Calculated properties

r2SCAN meta-GGA predicts that Os₃WB₄ [Fmm2, orthorhombic] has an E_f of -0.23 eV per atom.
r²SCAN+rVV10 predicts that the PbSc (211) surface [Fm3̄m, cubic] (remark: perhaps lowered by a distortion) has an E_surf of 1.04 J/m^2.
HSE06 hybrid DFT gives Cd₃S₂F₂ [P4₂/nmc, tetragonal] a calculated E_g of 2.20 eV.
r2SCAN meta-GGA predicts that LaF3 [P63/mmc] has an atomic volume of 13.8 Å³/atom. In the lab, it shows a volume of 13.70 Å³/atom (diffraction).
VASP (PBE+U) gives Ag(100)|MgO|NiO|MgO at −2% strain a work function of 2.99 eV, an ordering energy E_ord of 64.7 meV and a work of separation per unit area of 0.314 J/m^2.
VASP (PBEsol) predicts that GaSb doped with silicon (10^16.5 cm⁻³) and oxygen (10^17.5 cm⁻³) at a growth temperature of 700 °C and an anion share of 0.5 (remark: in holes, at the solubility limit) has a base-10 logarithm of the doping limit per cm³ of 19.55.
r²SCAN+rVV10 predicts that TlPbI₃ (thallium lead iodide) [Cmcm, orthorhombic] has an atomic volume of 40.6 Å³/atom. In experiments on it, the volume is 40.81 Å³/atom (diffraction).
r2SCAN meta-GGA predicts that the (10-12) surface of ScCuSn [P63mc] has an E_surf of 1.34 J/m^2.
DFT (PBEsol) predicts that Hf₂N₂Po [P6₃/mmc, hexagonal] has an atomic volume of 16.7 Å³/atom.
rev-vdW-DF2 predicts that GeI₂ (germanium diiodide) [R3̄m, rhombohedral] has an atomic volume of 35.8 Å³/atom. As measured, GeI2 (P-6m2) has a volume of 32.94 Å³/atom (diffraction).
DFT (PBE) predicts that Th2CN [R-3m] has an E_f of -0.93 eV per atom.
r2SCAN meta-GGA predicts that SrB₂O₄ (strontium metaborate) [Pbcn, orthorhombic] has an E_f of -2.92 eV per atom.